Simulation summary

compound  space group  system  measured  theory  remark  result
HfTi₂CN₂ (010)  Imm2  8.7 Å thick layer  -  PBEsol  -  avg. NN distance r_NN 2.077 Å; slab thickness between the outermost nuclei 6.617 Å; shortest interatomic distance 1.988 Å
lonsdaleite Ge  -  -  Ge (Fd-3m): volume = 22.63 Å³/atom (298 K, diffraction)  revPBE  -  cell volume per atom 24.4 Å³ per atom
In3Ga2P3As2  Cm  (010) surface, 8.3 Å film  -  HSE06@PBE  -  computed bandgap 1.78 eV
Ba₂N  R-3m  V_N⁰ defect, 36-atom supercell  -  PBE  -  N(E) within ~0.4 eV of E_F 0.642 states/eV per atom
Ga2Al3Sb5  Cm  -  -  r2SCAN  -  cell volume per atom 29.3 Å³ per atom
ordered ReMoS₂.₅Se₁.₅  Pm  -  -  r2SCAN+rVV10  -  computed bandgap 0.00 eV
ordered Hf₀.₆Zr₀.₄S₂  C2/m  nanosheet, 2 ML  -  PBE+D3(BJ)  -  computed bandgap 1.04 eV
TiSiO₄  Cmmm  Ti_Si⁰ defect, vs. pure elements, 24 atoms/cell  -  PBE  doubtful: it includes the strain energy of another functional's geometry  defect formation enthalpy ΔH_f -0.85 eV